Computed values

compound & space group & system & method & remark & result & observed \\
\hline
C5FeO5 & C2/c & under 2 GPa & SOGGA & - & calculated bandgap energy 3.51 eV & - \\
monoclinic Ga2Se3 & - & uniaxially strained by -1% along [001] & r2SCAN & - & atomic volume 25.0 Å³/atom & unstrained Ga2Se3 (Cc): volume = 24.56 Å³/atom (diffraction) \\
Au3Li3Mn2 & Pmmm & - & SOGGA11 & not the ground state; doubtful: it relaxed to a cell whose proportions differ from the given one's by over 8% & net magnetization 1.03 μ_B/atom & - \\
GaAu2Mn & Pmmm & - & PBEsol+SOC & - & mean density of states in a window of roughly ±0.4 eV centred on EF 0.498 states/eV per atom; largest local spin magnetic moment μ_spin 3.664 μ_B; maximum absolute site-resolved orbital moment m_orb 0.021 μ_B & - \\
Pb2SiGe2 & Cm & - & r2SCAN & - & shortest Ge–X distance (X in the first shell) 2.399 angstrom; longest Ge–neighbour distance in the first coordination sphere 2.785 angstrom & - \\
HfSiC2 & P63mc & - & GW (G₀W₀@PBEsol) & - & calculated Eg (direct) 1.487 eV & - \\
ScZnAlSn & Pmmm & - & r2SCAN & - & D_calc 5.713 g/cm³; average nearest-neighbor distance ⟨dNN⟩ 2.965 angstrom; lattice constant a 4.176 angstrom; unit cell dimension b 4.211 angstrom; unit-cell edge length c 4.233 angstrom; ⟨dNN⟩ (Zn site, 12-fold coordination) 2.974 angstrom & - \\
AgZnAs & P63mc & - & RPA@r2SCAN & doubtful: it includes the strain energy of another functional's geometry & formation enthalpy -0.01 eV/atom & - \\